Simulation summary

SnSe (P63mc), wavelength: 248 by HSE06 with independent particles => HSE06 absorption coefficient at 248 nm 73.04 per μm, ε∞ (HSE06-IPA) 5.96 [experimental value: SnSe (Pnma): electronic permittivity 16 (single crystal, along c, 295 K, far-infrared reflectance)]
Al₄GeSiTe₂ (I-42m, #121), wavelength: 248 by HSE06 with independent particles => HSE06 absorption coefficient at 248 nm 153.62 per μm, ε∞ (HSE06-IPA) 9.17
Ca₂CuZn₂AsP₂ (P6₃mc, #186), wavelength: 248 by HSE06 with independent particles => HSE06 absorption coefficient at 248 nm 116.18 per μm, ε∞ (HSE06-IPA) 9.25
PbSnS₂ (R3m, #160), wavelength: 248 by HSE06 with independent particles => HSE06 absorption coefficient at 248 nm 134.34 per μm, ε∞ (HSE06-IPA) 15.05
Fe₂CoAs₂P₄ (P-1, #2), wavelength: 248 by HSE06 with independent particles => HSE06 absorption coefficient at 248 nm 158.56 per μm, ε∞ (HSE06-IPA) 15.25
Ga₄SnGeTe₂ (I-42m, #121), wavelength: 248 by HSE06 with independent particles => HSE06 absorption coefficient at 248 nm 145.14 per μm, ε∞ (HSE06-IPA) 12.00
CuZn₂AlTe₄ (I-42m, #121), wavelength: 248 by HSE06 with independent particles => HSE06 absorption coefficient at 248 nm 94.47 per μm, ε∞ (HSE06-IPA) 7.25
perovskite BaHfS₃, wavelength: 248 by HSE06 with independent particles => HSE06 absorption coefficient at 248 nm 81.66 per μm, ε∞ (HSE06-IPA) 6.86
BaZrTe₃ (Pnma, #62), wavelength: 248 by HSE06 with independent particles => HSE06 absorption coefficient at 248 nm 82.24 per μm, ε∞ (HSE06-IPA) 12.20